Cu3PS4 [P-43m] by DFT-LDA => V/N 16.4 Å³/atom; vs experimental value: Cu3PS4 (Pmn21): volume = 17.52 Å³/atom (diffraction)